{"compound": "NaCl-type LaTe", "method": "vdW-DF-cx", "mean atomic volume [Å³/atom]": 33.2, "expt.": "volume = 33.32 Å³/atom (diffraction)"}
{"compound": "Sb2TiFeO6", "space_group": "Pmm2", "method": "PBE", "remark": "not the ground state", "mean atomic volume [Å³/atom]": 13.8}
{"compound": "MgZn2O3", "space_group": "P6_3mc", "system": "under 6 GPa pressure", "method": "PET-OMat-S (machine-learned potential)", "mean atomic volume [Å³/atom]": 11.8}
{"compound": "Ti4PtZn", "space_group": "C2/m", "method": "PBEsol", "mean atomic volume [Å³/atom]": 15.6}
{"compound": "In2GaAlN4", "space_group": "Pc", "system": "-0.8% biaxial strain in the (001) plane", "method": "PBE", "mean atomic volume [Å³/atom]": 13.4}
{"compound": "LaYLu2O6", "space_group": "P4/mmm", "method": "PBEsol", "mean atomic volume [Å³/atom]": 14.6}
{"compound": "vacancy-ordered double perovskite K2PtI6", "space_group": "Fm-3m", "method": "AM05", "mean atomic volume [Å³/atom]": 39.5, "expt.": "K2PtI6 (P4/mnc): volume = 37.90 Å³/atom (diffraction)"}
{"compound": "Ni8Ge3Si5", "space_group": "Pm", "system": "-1.5% equibiaxial strain in (001)", "method": "PBEsol", "mean atomic volume [Å³/atom]": 12.1}
{"compound": "AlBNP", "space_group": "Pmm2", "method": "PBEsol", "mean atomic volume [Å³/atom]": 11.1}
{"compound": "Cu2MnGaTe4", "space_group": "I-4", "system": "+0.8% biaxial strain in the (001) plane", "method": "PBEsol", "mean atomic volume [Å³/atom]": 26.5}
{"compound": "In3P2As", "space_group": "I-4m2", "system": "-0.8% equibiaxial strain in (100)", "method": "PET-OMat-S (machine-learned potential)", "mean atomic volume [Å³/atom]": 27.2}
{"compound": "rock-salt ScN", "system": "-3% equibiaxial strain in (001)", "method": "PBEsol", "mean atomic volume [Å³/atom]": 10.6, "expt.": "unstrained ScN (Fm-3m): volume = 11.46 Å³/atom (diffraction)"}